DFT results

PBEsol+DMFT run on IrCoZnGa in F-43m, #216 finished: largest persistent d-electron local moment in the paramagnet = 0.232 μB, largest unscreened (instantaneous) d-shell local moment = 1.398 μB, mass enhancement m*/m = 1.425
HSE06+D3 run on C4Br4S3 in P-1, #2, external pressure of 1 GPa finished: calculated lowest direct bandgap = 2.646 eV
WC run on HZO in I41/a, #88, (001) in-plane biaxial strain of +0.5% finished: calculated lowest direct bandgap = 4.214 eV
SevenNet-l3i5 (machine-learned potential) run on Ti3Cu4 in I4/mmm, -1.6% uniaxial strain along [001] finished: mean atomic volume = 14.0 Å³/atom [experiment: unstrained Ti3Cu4 (I4/mmm): volume = 13.86 Å³/atom (diffraction)]
PET-OMat-S (machine-learned potential) run on HfTi2Zn3 in P4/mmm, #123 finished: bulk modulus = 112 GPa
optB88-vdW run on lanthanum tantalate in I41/a, #88, external pressure of 20 GPa finished: calculated band gap = 4.41 eV
PET-MAD-S 1.6 (machine-learned potential) run on Mg3YTe4 in Cmmm, #65, biaxially strained by +3% in the (001) plane, cell otherwise fixed finished: energy difference ΔE with respect to the unstrained lattice = 16.88 meV atom⁻¹, average in-plane normal stress (+ tensile, − compressive) = 3.040 GPa
PET-OMat-S (machine-learned potential) run on D019 Mn3Ga in P63/mmc, #194, external pressure of 4 GPa (remark: not the ground state) finished: mean atomic volume = 11.5 Å³/atom
TM run on Ti3HfC4 in Cmmm, #65 finished: electronic density of states near the Fermi level (within about 0.2 eV) = 0.146 states/eV per atom
EAM (force field) run on Co3Ag2Cu in C2/m, #12 finished: bulk modulus = 144 GPa
hybrid DFT (HSE06) run on Zr6RuC in P-1, on the lattice of Zr6RuO finished: electronic density of states near the Fermi level (within about 0.2 eV) = 0.462 states/eV per atom
DFT (r2SCAN) run on CuBaOH in P4/nmm, #129 finished: electronic density of states near the Fermi level (within about 0.2 eV) = 0.072 states/eV per atom
SevenNet-0 (machine-learned potential) run on La5Sn2O12 in C2/m, #12 (remark: without LO-TO splitting) finished: ω_max(Γ) = 579 cm⁻¹
DFT-PBEsol run on SrTiV2O8 in P-3m1, #164, initial structure: P-3 finished: calculated lowest direct bandgap = 2.276 eV
Stillinger-Weber (force field) run on Zn6Se4TeS in C222, #21 finished: mean atomic volume = 23.3 Å³/atom
DFT (r2SCAN) run on SrScNi2Ga2 in P-3m1, on the lattice of SrScPt2Ga2 (remark: doubtful: a control may not isolate what it is meant to, or may not be quite as described) finished: bulk modulus = 52 GPa
N12 run on BaZrO3 in I4/mcm finished: mean atomic volume = 14.5 Å³/atom [experiment: BaZrO3 (Pm-3m): volume = 14.73 Å³/atom (diffraction)]
MS-B86bl run on Fe3N2 in I4/mmm, #139, FM ordering finished: mean atomic volume = 9.4 Å³/atom
DFT-PBEsol run on LaIrPd in Imma, +4.5% biaxial strain in the (001) plane finished: electronic density of states near the Fermi level (within about 0.2 eV) = 0.610 states/eV per atom, energy difference ΔE with respect to the unstrained lattice = 31.68 meV atom⁻¹, average in-plane normal stress (+ tensile, − compressive) = 5.470 GPa
hybrid DFT (HSE06) run on BeHg2SSe2 in Imm2, #44 finished: formation enthalpy = -0.44 eV atom⁻¹
r2SCAN+D3(BJ) run on C18H14O2Se2 in P-1, #2 (remark: doubtful) finished: reciprocal of the direction-averaged inverse hole effective mass = 1.493 m_e
PBEsol+D3(BJ) run on C14H22Cl2Cu2N4O2 in P-1, at 6 GPa finished: calculated band gap = 0.88 eV
HLE16 run on Mg3Hg4Se7 in R3m finished: reciprocal of the direction-averaged inverse hole effective mass = 0.299 m_e
rVV10 run on C2H6N10O2 in P-1, #2 (remark: doubtful: two programs disagree under rVV10) finished: effective mass of electrons = 4.29 m_e
DFT (r2SCAN) run on MgTi2TaO6 in R3, #146, (0001) in-plane biaxial strain of -0.8% finished: energy difference ΔE with respect to the unstrained lattice = 1.322 meV atom⁻¹, average in-plane normal stress (+ tensile, − compressive) = -2.369 GPa
SevenNet-l3i5 (machine-learned potential) run on Mn6SiGeC2 in I-42m, +3% biaxial strain in the (001) plane finished: energy difference ΔE with respect to the unstrained lattice = 25.13 meV atom⁻¹, average in-plane normal stress (+ tensile, − compressive) = 11.49 GPa
DFT (r2SCAN) run on CsIF2 in P63/mmc, #194 finished: effective mass of electrons = 0.91 m_e
DFT (r2SCAN) run on CaCu5AlGa in Cmcm finished: calculated band gap = 0.00 eV
DFT (r2SCAN) run on Zn8SeS3Te4 in C2, #5 finished: reciprocal of the direction-averaged inverse hole effective mass = 0.337 m_e
hybrid DFT (HSE06) run on Pb2BeSTe2 in I4/mmm, #139 finished: calculated band gap = 1.54 eV
hybrid DFT (HSE06) run on bismuth oxyselenide in Immm, #71, at the lattice parameters of Bi2O2S finished: calculated band gap = 1.33 eV
optB88-vdW run on Hf4AlC2Se in P-6m2, #187 finished: electronic density of states near the Fermi level (within about 0.2 eV) = 0.199 states/eV per atom